First-principles data

Cu₃Ag₃Sn₄Si₆P₁₂ (R3m) was studied in HSE06, where its calculated band gap equals 0.55 eV.

Within DD-r2SCANH, CaCo₂O₄ (P2₁/m) is found to have a calculated band gap of 4.38 eV.

Within HSE06, Cs2BaCdBi2 (Pmc21) (remark: without spin-orbit coupling) is found to have a calculated band gap of 0.41 eV.

Tm₆BiO₁₂ (R-3) was studied in r2SCAN (remark: 4f levels left out), where its calculated band gap equals 0.00 eV.

Cs2PbGe (I-42d) was studied in HSE06, where its calculated band gap equals 1.12 eV.

Cs₄Hg₃ZnGa₄Te₁₂ (C2/c) was studied in HSE06, where its calculated band gap equals 1.74 eV.

W₂Si₃P₆Se (P3m1) was studied in HSE06, where its calculated band gap equals 1.10 eV.

Within r2SCAN, Li₅Ta₃O₁₀ (P-1) is found to have a calculated band gap of 4.42 eV.

Within r2SCAN, Fe₄NiRh (P3m1) is found to have a calculated band gap of 0.00 eV.

Within HSE06, Cs₆Cu₂Si₂PoTe₇ (P2₁) is found to have a calculated band gap of 2.07 eV.

In the lab, Ca3GeO (Imma) shows an optical gap of 0.8 eV (from a Tauc plot for a direct gap, at room temperature, by diffuse reflectance, on a pressed powder). Within HSE06, orthorhombic antiperovskite Ca₃GeO (Pnma) is found to have a calculated band gap of 0.68 eV.

Ba₃Si₆O₆(CN₂)₃N₄ (P3) was studied in PBE0, where its calculated band gap equals 6.24 eV.